First-principles data

[PBEsol] ordered Cd₀.₅Zn₀.₅S (No. 115): volume per atom = 21.8 A^3/atom
[MACE-MPA-0 (machine-learned potential)] LaLuAl₂O₆ (No. 155), (0001) biaxial strain, ε = +2.4%: volume per atom = 11.0 A^3/atom
[r²SCAN] Na4CuPdF8 (P-1), +2.4% biaxial strain in the (001) plane: volume per atom = 12.8 A^3/atom
[PET-OMat-S (machine-learned potential)] Hf₂NiCu (No. 38), (010) biaxial strain, ε = -0.8%: volume per atom = 16.5 A^3/atom
[CHGNet 0.3.0 (machine-learned potential)] InGaP2 (P3m1), +2% uniaxial strain along [0001]: volume per atom = 23.2 A^3/atom
[MACE-MPA-0 (machine-learned potential)] MnSnNP (P3m1): volume per atom = 16.8 A^3/atom
[PET-MAD-S 1.6 (machine-learned potential)] cubic calcium metastannate, under 1.5 GPa pressure: volume per atom = 12.9 A^3/atom; vs experiment: CaSnO3 (Pm-3m) at ambient pressure: volume = 10.97 Å³/atom (diffraction)
[rev-vdW-DF2] Al₂B₂N₃P (No. 187): volume per atom = 15.3 A^3/atom
[optB88-vdW] NbReS₄ (No. 187), under 6 GPa pressure: volume per atom = 17.3 A^3/atom
[PBE+U] Ba₃Ti₄Mn₂O₁₅ (No. 12): volume per atom = 12.9 A^3/atom
[PET-OMat-S (machine-learned potential)] InGaAlP₃ (No. 156): volume per atom = 22.6 A^3/atom
[PBEsol] ZnSbAsO (P4/nmm), at 3 GPa: volume per atom = 16.1 A^3/atom
[PET-MAD-S 1.6 (machine-learned potential)] In2TeS (Fmmm), -2% biaxial strain in the (100) plane: volume per atom = 29.1 A^3/atom
[PET-OMat-S (machine-learned potential)] WCuAl₁₀ (No. 148): volume per atom = 15.7 A^3/atom
[PBE] Ag₃CuNi₂Sn₂ (No. 115), -0.8% axial strain in the [100] direction: volume per atom = 16.3 A^3/atom
[PBEsol] C54 TiGe2 (Fddd): volume per atom = 15.5 A^3/atom; vs experiment: volume = 15.97 Å³/atom (diffraction)
[PBE+U] CsZnNiF₆ (No. 74): volume per atom = 15.9 A^3/atom
[TPSS] MoAg (Cmmm): volume per atom = 16.0 A^3/atom
[LDA] BaHgO₂ (No. 166): volume per atom = 21.9 A^3/atom; vs experiment: BaHgO2 (P6322): volume = 20.59 Å³/atom (diffraction)
[PBE] B2 BeCo: volume per atom = 8.7 A^3/atom; vs experiment: volume = 8.85 Å³/atom (diffraction)
[PET-OMAD-S (machine-learned potential)] ordered In₀.₅Ga₀.₅Se (No. 23): volume per atom = 24.4 A^3/atom
[rev-vdW-DF2] ordered WS₀.₅Se₁.₅ (No. 156): volume per atom = 20.2 A^3/atom
[PET-OMat-S+D3(BJ) (machine-learned potential)] 2H-WSSe: volume per atom = 18.7 A^3/atom
[PBEsol] Fe₃Ni₃O₈ (No. 44), -0.8% axial strain in the [001] direction (remark: doubtful): volume per atom = 9.4 A^3/atom